Simulation summary

Compound, Space group, Case, observed, Method, Remark, Result
delafossite AgAlO2, R-3m, -, -, HSE, -, theoretical direct band gap 4.185 eV
magnesium orthosilicate (Mg2SiO4), "P-3m1, No. 164", biaxially strained by +1% in the (0001) plane, unstrained Mg2SiO4 (Pnma): volume = 10.34 Å³/atom (diffraction), PET-OMAD-S (machine-learned potential), -, atomic volume 10.7 A^3/atom
stannite silver zinc tin sulfide, -, "(001) in-plane biaxial strain of +1.5%, no out-of-plane cell relaxation", -, HSE, without LO-TO splitting, highest optical phonon frequency at Γ 332 cm⁻¹
Rb3TaTe2Po2, Fmm2, -, -, GGA-PBEsol, -, atomic volume 42.9 A^3/atom
Nb1 Rb3 Se3 Te1, "R3m, No. 160", -, -, GGA-PBEsol, -, single-crystal elastic constant C33 27.70 GPa; single-crystal elastic constant C44 12.05 GPa; νH 0.313; longitudinal wave speed cL in a polycrystal 2.367 km/s; transverse acoustic velocity vT in polycrystalline form 1.235 km/s; θD^el 124.5 K
Al6AsPS4, C2/m, -, -, GGA-PBEsol, -, wavenumber of the lowest-lying optical phonon at the Brillouin zone centre (negative if imaginary) 92.02 cm⁻¹
B2 RhY, Pm-3m, -, a = 3.409 Å, GGA-PBEsol, -, crystal density 8.238 g/cm^3; avg. NN distance rNN 2.928 angstrom; cell parameter a 3.381 angstrom; mean distance between the yttrium site and the 8 closest atoms 2.928 angstrom
BaCu4As2, Cmmm, at 15 GPa, -, r²SCAN, without LO-TO splitting, highest optical phonon frequency at Γ 299 cm⁻¹
Fe2 Lu1 Si2, "I4/mmm, No. 139", -, -, LDA (VWN), -, electronic density of states near the Fermi level (within about 0.2 eV) 0.955 states/eV per atom
Al1 La3 O1, "Pm-3m, No. 221", -, -, r2SCAN-L, -, atomic volume 25.5 A^3/atom
Mo1 Pd4 W1, "P4/mmm, No. 123", -, -, EAM (force field), -, single-crystal elastic constant C44 50.52 GPa; νH 0.404; longitudinal wave speed cL in a polycrystal 3.882 km/s; transverse acoustic velocity vT in polycrystalline form 1.561 km/s; θD^el 209.1 K
Au1 Rb1 S1, "P-6m2, No. 187", -, -, GGA-PBEsol, -, wavenumber of the lowest-lying optical phonon at the Brillouin zone centre (negative if imaginary) 65.91 cm⁻¹
Ag7 Co1, "Fmmm, No. 69", -, -, r2SCAN+rVV10, -, atomic volume 16.4 A^3/atom
Bi1 Br2 Ca1 Cl1 Pb2, "P4/mmm, No. 123", -, -, HSE, -, enthalpy of formation -1.00 eV atom⁻¹
Cd4 Mg1 S5, "I-4m2, No. 119", -, -, HSE, -, atomic volume 24.9 A^3/atom
In6 N4 P1 Sb1, "P3m1, No. 156", -, -, GGA-PBEsol, -, electronic density of states near the Fermi level (within about 0.4 eV) 0.158 states/eV per atom; Voigt–Reuss–Hill shear modulus 12.21 GPa; Hill Young's modulus EH 34.43 GPa; single-crystal elastic constant C11 120.5 GPa; single-crystal elastic constant C12 61.01 GPa; single-crystal elastic constant C13 28.48 GPa